How well do first-principles methods describe Ni10SnP3 (P-3m1)?

### Volume
| source | value | notes |
|---|---|---|
| r²SCAN | 11.37 Å³/atom | calculated |
| lab | 11.68 Å³/atom | diffraction |